Computed values

Experiment gives LiSbS2 (C2/c) a = 8.021, b = 7.924, c = 6.699 Å (293 K, powder X-ray diffraction, on the paper's own axes). At the PBEsol level, LiSbS2 (space group #15) shows a crystallographic density Dx of 4.065 g/cm³, a ⟨dNN⟩ of 2.622 Å, a unit-cell parameter a of 7.591 Å, a lattice constant b of 7.597 Å, a c of 6.648 Å and an angle β between the conventional lattice vectors a and c of 124.7 degrees.
As measured, unstrained Si3N4 (phase not stated) has a density of 3.184 g/cm³. At the PBE level, willemite-II Si3N4 ([001] axis strained uniaxially by -1%) shows a crystallographic density Dx of 3.423 g/cm³, a ⟨dNN⟩ of 1.753 Å, a min. N–1NN distance of 1.753 Å, a longest N–X distance (X = first-shell neighbor) of 1.755 Å and an average lateral strain of 0.339 %.
Experimentally, GaP (P63mc) has a = 3.839, c = 6.34 Å (nanostructure, powder X-ray diffraction). Experimentally, GaP (zincblende, F-43m) has a density of 4.13 g/cm³ (300 K). According to r2SCAN, wurtzite GaP (space group P63mc) has a crystallographic density Dx of 4.129 g/cm³, a ⟨dNN⟩ of 2.358 Å, a unit-cell parameter a of 3.841 Å, a c of 6.337 Å and a mean bond length between the Ga site and its 4 nearest neighbours of 2.360 Å.
As measured, Cs2LiInCl6 (R-3m) has a = 7.318, c = 36.24 Å (diffraction). According to PBEsol, Cs2LiInCl6 (space group #166) has a crystallographic density Dx of 3.653 g/cm³, a ⟨dNN⟩ of 2.741 Å, a unit-cell parameter a of 7.246 Å, a c of 36.01 Å and a mean bond length between the In site and its 6 nearest neighbours of 2.516 Å.
At the PBE level, Hf4TaN5 (space group #139) shows a crystallographic density Dx of 13.96 g/cm³, a ⟨dNN⟩ of 2.241 Å, a unit-cell parameter a of 3.187 Å, a c of 22.59 Å and a mean bond length between the Ta site and its 6 nearest neighbours of 2.256 Å.
According to PBEsol, Li2TaVS6 (space group #146) has a crystallographic density Dx of 4.132 g/cm³, a ⟨dNN⟩ of 2.301 Å, a unit-cell parameter a of 6.154 Å, a c of 16.11 Å and an average distance from the S site to its first coordination shell of 2.395 Å.
At the rev-vdW-DF2 level, GaB5N3As3 (space group #187) shows a crystallographic density Dx of 3.868 g/cm³, a ⟨dNN⟩ of 1.821 Å and a unit-cell parameter a of 3.125 Å.
Experimentally, In (distorted ccp, I4/mmm) has a density of 7.31 g/cm³. At the PBEsol level, In (space group #64) (remark: doubtful) shows a crystallographic density Dx of 6.730 g/cm³.
At the PBE level, HfZrCN (space group #8) shows a crystallographic density Dx of 9.880 g/cm³ and a ⟨dNN⟩ of 2.305 Å.
At the PBE level, ZrTa2C3 (space group #12) shows a crystallographic density Dx of 11.55 g/cm³, a ⟨dNN⟩ of 2.251 Å, a unit-cell parameter a of 5.562 Å, a lattice constant b of 9.631 Å, a c of 5.572 Å and an angle β between the conventional lattice vectors a and c of 109.5 degrees.
At the PBE level, Sr2MgBiO6 (space group #225) shows a crystallographic density Dx of 5.946 g/cm³, a ⟨dNN⟩ of 2.224 Å, a unit-cell parameter a of 8.260 Å and a mean bond length between the Bi site and its 6 nearest neighbours of 2.086 Å.
In experiments on NiGe (Pnma), a = 5.381, b = 3.428, c = 5.811 Å (on the paper's own axes). At the PBEsol level, orthorhombic NiGe (space group Pnma) shows a crystallographic density Dx of 8.312 g/cm³, a ⟨dNN⟩ of 2.324 Å, a unit-cell parameter a of 5.298 Å, a lattice constant b of 3.460 Å, a c of 5.726 Å and a mean bond length between the Ge site and its 8 nearest neighbours of 2.514 Å.
At the PBEsol level, MnCoB2P2 (space group #6) shows a crystallographic density Dx of 5.365 g/cm³, a ⟨dNN⟩ of 2.014 Å, a unit-cell parameter a of 4.085 Å, a lattice constant b of 3.111 Å, a c of 4.867 Å and an angle β between the conventional lattice vectors a and c of 98.95 degrees.
When AlP (cubic, F-43m) is measured, the density is 2.4 g/cm³ (300 K). According to PBE, wurtzite AlP (space group #186) has a crystallographic density Dx of 2.307 g/cm³, a ⟨dNN⟩ of 2.382 Å, a unit-cell parameter a of 3.886 Å, a c of 6.379 Å and a mean bond length between the P site and its 4 nearest neighbours of 2.384 Å.
Measurements on MnSe (Fm-3m) find a density of 5.59 g/cm³. At the PBEsol level, MnSe (space group R-3m) shows a crystallographic density Dx of 5.979 g/cm³, a ⟨dNN⟩ of 2.649 Å, a unit-cell parameter a of 3.752 Å, a c of 9.153 Å and a mean bond length between the Se site and its 6 nearest neighbours of 2.649 Å.
Experiment gives LiAg2Sn (Fm-3m) a = 6.592 Å (X-ray diffraction). At the PBEsol level, Heusler LiAg2Sn shows a crystallographic density Dx of 8.077 g/cm³, a ⟨dNN⟩ of 2.835 Å, a unit-cell parameter a of 6.548 Å and a mean bond length between the Sn site and its 8 nearest neighbours of 2.835 Å.
At the PBE+D3(BJ) level, ReMo3Se8 (space group Imm2) shows a crystallographic density Dx of 7.807 g/cm³, a ⟨dNN⟩ of 2.520 Å, a unit-cell parameter a of 3.254 Å, a lattice constant b of 25.48 Å, a c of 5.675 Å and a mean bond length between the Re site and its 6 nearest neighbours of 2.521 Å.
At the rev-vdW-DF2 level, WHfS4 (space group #187) shows a crystallographic density Dx of 6.880 g/cm³, a ⟨dNN⟩ of 2.484 Å, a unit-cell parameter a of 3.336 Å, a c of 12.28 Å and a mean bond length between the Hf site and its 6 nearest neighbours of 2.514 Å.
According to PBEsol, Rb3Bi2 (space group #15) has a crystallographic density Dx of 4.975 g/cm³, a ⟨dNN⟩ of 3.427 Å, a unit-cell parameter a of 9.662 Å, a lattice constant b of 10.01 Å, a c of 9.665 Å and an angle β between the conventional lattice vectors a and c of 105.6 degrees.
At the PBEsol level, Ta4MoC5 (space group #12) shows a crystallographic density Dx of 13.50 g/cm³, a ⟨dNN⟩ of 2.182 Å, a unit-cell parameter a of 10.39 Å, a lattice constant b of 3.123 Å, a c of 7.669 Å and an angle β between the conventional lattice vectors a and c of 119.6 degrees.
At the PBEsol level, MoPd2Co3Si3 (space group #38) shows a crystallographic density Dx of 8.523 g/cm³, a ⟨dNN⟩ of 2.333 Å, a unit-cell parameter a of 3.667 Å, a lattice constant b of 10.34 Å, a c of 5.857 Å and a mean bond length between the Mo site and its 15 nearest neighbours of 2.779 Å.
According to PBEsol, NaAgSe (space group P4/nmm) has a crystallographic density Dx of 5.490 g/cm³, a ⟨dNN⟩ of 2.826 Å, a unit-cell parameter a of 4.199 Å, a c of 7.200 Å and a mean bond length between the Ag site and its 4 nearest neighbours of 2.755 Å.
In the lab, unstrained ScN (cubic, Fm-3m) shows a density of 4.21 g/cm³ (theoretical (fully dense) density). At the PBE level, rock-salt ScN (space group Fm-3m) (+2% uniaxial strain along [001]) shows a crystallographic density Dx of 4.231 g/cm³, a ⟨dNN⟩ of 2.244 Å, a min. Sc–1NN distance of 2.244 Å, a longest Sc–X distance (X = first-shell neighbor) of 2.298 Å and an average lateral strain of -0.402 %.
At the PBE+D3(BJ) level, Li2TaNbP2Cl2 (space group #187) shows a crystallographic density Dx of 5.345 g/cm³, a ⟨dNN⟩ of 2.470 Å, a unit-cell parameter a of 3.333 Å, a c of 40.73 Å and a mean bond length between the P site and its 6 nearest neighbours of 2.427 Å.